At the DFT (r2SCAN) level, the Sc_Ta defect (12-fold site) in Ta3B2 (P4/mbm) (1 in 18) shows a substitution energy of 1.33 eV. According to r2SCAN+D3(BJ), the Pb_Hf defect (13-fold site) in Hf3Te2 (I4/mmm) (1 in 15) has a density of states within about 0.4 eV of the Fermi level of 0.502 states/eV per atom. At the DFT (r2SCAN) level, DyPtGa (Pnma) shows a calculated band gap of 0.00 eV. At the HSEsol level, the Mg_Sn defect in BaAg2GaSn (P4/nmm) (25% Mg) (remark: doubtful) shows a density of states within about 0.4 eV of the Fermi level of 0.395 states/eV per atom. At the r2SCAN+rVV10 level, the Sb_Nb defect in NbMoSe2Te2 (P-6m2) (1 in 4) shows a density of states within about 0.4 eV of the Fermi level of 0.423 states/eV per atom. According to r2SCAN+rVV10, the Sb_Se defect (next to 1 Pt and 2 Ti) in TiPtS2Se2 (Pm) (1 in 8) has a lattice constant a of 5.964 Å, a lattice constant b of 3.502 Å, a lattice constant c of 5.978 Å, a mean distance from the doped site to its 3 nearest neighbours of 2.857 Å and a change in volume per atom of 1.002 %. According to DFT (r2SCAN), the (11-20) surface of HfPo (P63/mmc) (7.4 Å film) has a work function of 3.67 eV. According to DFT (PBEsol), molybdenum borocarbide (Mo2BC) (Cmcm) has a density of states within about 0.2 eV of the Fermi level of 0.364 states/eV per atom. According to AM05, the Nb_Ta^{×} defect (site 4 of 4) in Ta8Nb5 (P-1) (26-atom cell, Ta-rich) (remark: doubtful: it includes the strain energy of another functional's geometry) has a formation energy of -0.02 eV. At the DFT (r2SCAN) level, the (100) surface of SrCuRhSb2 (P4/nmm) (9.1 Å film) shows a density of states within about 0.2 eV of the Fermi level of 0.459 states/eV per atom. At the SevenNet-l3i5 (machine-learned potential) level, Cs2Zn7CdP2As4 (Fmm2) shows a volume of 24.0 Å³/atom. At the hybrid DFT (HSE06) level, a (010) slab of Rh3Zn2Al (Cmmm) (12.6 Å film) (remark: doubtful: it includes the strain energy of another functional's geometry) shows a surface energy of 2.14 J/m2. According to DFT (PBEsol), a (100) slab of CeNi2As2 (P4/nmm) (6.3 Å film) has a surface energy of 1.23 J/m2. According to PBEsol+DMFT, TlFeF6 (R-3) has a largest lasting moment of a d shell in the paramagnet of 4.794 μB and a largest instantaneous moment of a d shell of 4.813 μB. According to DFT (PBEsol), a sheet of Zr2TaS6 (remark: doubtful) has a density of states within about 0.4 eV of the Fermi level of 0.377 states/eV per atom. At the DFT (r2SCAN) level, Ba3CaMg2 (P4/mmm) shows a lattice constant a of 4.359 Å and a lattice constant c of 14.62 Å. At the DFT (PBEsol) level, the Nb_Zr^{×} defect in ZrNb4VN6 (R3) (48-atom cell, from the pure elements) shows a formation energy of 0.97 eV. In experiments on bulk KPb2C2O6F (P63/mmc), the band gap is 3.9 eV (UV-vis absorption edge). At the rVV10 level, a sheet of KPb2C2O6F (P63/mmc) (1 layer) shows a calculated band gap of 2.93 eV. At the r2SCAN+D3(BJ) level, a (110) slab of Zr4AuIn3 (P4/mmm) (6.6 Å film) shows a work function of 3.90 eV. According to MS0, the Rh_Ga defect (site 2 of 2) in hexagonal gallium(III) sulfide (1 in 12) (remark: doubtful: it includes the strain energy of another functional's geometry) has a substitution energy of 1.92 eV. At the DFT (r2SCAN) level, Ta substituting for Ni in Ni2B (I4/mcm) (1 in 16) shows a density of states within about 0.4 eV of the Fermi level of 0.501 states/eV per atom. At the DFT (r2SCAN) level, a neutral Ga-on-Si antisite in CdGa2SiO6 (P-3m1) (40-atom cell) (remark: doubtful) shows a net spin moment of the cell of 0.036 μB and a largest spin moment on one atom of 0.104 μB. According to hybrid DFT (HSE06), Al5P3AsSb (R3m) has a lattice constant a of 3.993 Å, a lattice constant c of 49.08 Å, a density of 3.120 g/cm³, a mean distance to the nearest neighbour of 2.411 Å and a shortest distance between two atoms of 2.367 Å. According to PET-OMAD-S (machine-learned potential), a (101) slab of rutile-type calcium chloride (6.9 Å film) has a surface energy of 0.29 J/m2.